formula & symmetry & measured & theory & remark & result \\
\hline
Pd12In3Al & P4/mmm & - & r2SCAN meta-GGA & - & imaginary part of the interband dielectric function at 3 eV 11; imaginary part of the interband dielectric function at 5 eV 5.4 \\
CsNH2SO3 & P21/c & volume 14.83 Å³/atom (298 K, diffraction) & r2SCAN meta-GGA & - & atomic volume 14.8 Å³/atom \\
C4H10N2O & No. 14 & - & r2SCAN+rVV10 & - & electron density-of-states effective mass 11 m_0; conduction band effective density of states Nc at 300 K 9.2e+20 per cm³; energy separation to the next conduction band 0.00 eV; hole effective mass mp* 22 m_0; hole density-of-states effective mass 21 m_0; VB effective density of states at 300 K 2.4e+21 per cm³ \\
ScPtGaAl & No. 12 & - & r2SCAN meta-GGA & metallic, and in good metals electrons carry most of the heat & Pugh ratio (K/G) 2.05; speed of longitudinal sound waves 5.06 km s⁻¹; transverse sound velocity 2.75 km s⁻¹; Debye-averaged speed of sound 3.07 km s⁻¹; Debye temperature θD 355 K; minimum lattice thermal conductivity 0.89 W/mK \\
LaAu2GaGe & P4/nmm & - & r2SCAN meta-GGA & - & ρ × λ (worst axis) 21.7 ×10⁻¹⁶ Ω m² \\
HgP15 & P-1 & - & r2SCAN+rVV10 & - & formation energy per atom 0.04 eV/atom \\
ZnTiTeO6 & No. 163 & - & r2SCAN meta-GGA & - & number of electrons in occupied 5p states per Te atom 1.2; VBM-referenced center of mass of the occupied Te 5p partial DOS -5.28 eV; number of electrons in occupied 2p states per O atom 5.0; VBM-referenced center of mass of the occupied O 2p partial DOS -2.38 eV \\
VNiRuPt & Pmmm & - & r2SCAN meta-GGA & - & elastic stiffness C11 322 GPa; elastic stiffness C12 192 GPa; elastic stiffness C13 156 GPa; elastic stiffness C22 334 GPa; elastic stiffness C23 144 GPa; elastic stiffness C33 387 GPa \\
C9H14N2O2S2 & No. 2 & - & r2SCAN+rVV10 & - & number of electrons in occupied 2p states per N atom 3.1; VBM-referenced center of mass of the occupied N 2p partial DOS -5.95 eV; number of electrons in occupied 3p states per S atom 4.4; VBM-referenced center of mass of the occupied S 3p partial DOS -1.43 eV \\
YAu4Zn2 & I4/mmm & - & r2SCAN meta-GGA & - & electronic density of states N(EF) with SO coupling 0.41 per eV per atom \\
NaYP2O7 & P21 & - & r2SCAN meta-GGA & - & elastic stiffness C46 -1.0 GPa \\
ThNbN3 & No. 63 & - & r2SCAN+SOC & - & r²SCAN bandgap including SOC 1.38 eV \\
Pd4Pt2B & No. 70 & - & r2SCAN meta-GGA & metallic, and in good metals electrons carry most of the heat & Pugh ratio (K/G) 5.25; speed of longitudinal sound waves 4.20 km s⁻¹; transverse sound velocity 1.64 km s⁻¹; Debye-averaged speed of sound 1.85 km s⁻¹; Debye temperature θD 228 K; minimum lattice thermal conductivity 0.71 W/mK \\
LiTlSrF6 & No. 149 & - & r2SCAN meta-GGA & - & principal component of the electric field gradient at the lithium site -0.062 ×10²¹ V/m²; EFG asymmetry parameter η at the Li site 0.00; absolute value of eQV_zz/h at the lithium nucleus 0.060 MHz; max. NQR freq. (Li) 0.030 MHz; principal component of the electric field gradient at the thallium site 7.04 ×10²¹ V/m²; EFG asymmetry parameter η at the Tl site 0.00 \\
ScTaFe2 & P4/mmm & - & r2SCAN meta-GGA & - & mean net atomic charge of Sc from Bader analysis 1.42 e; mean net atomic charge of Ta from Bader analysis 0.87 e; mean net atomic charge of Fe from Bader analysis -1.14 e \\
ordered Hf0.5Ti0.5As0.5P0.5 & No. 164 & - & r2SCAN meta-GGA & - & Hf 5d PDOS at EF (states/eV/Hf atom) 0.42; Ti 3d PDOS at EF (states/eV/Ti atom) 0.62; As 4s PDOS at EF (states/eV/As atom) 0.005; As 4p PDOS at EF (states/eV/As atom) 0.048; P 3p PDOS at EF (states/eV/P atom) 0.030 \\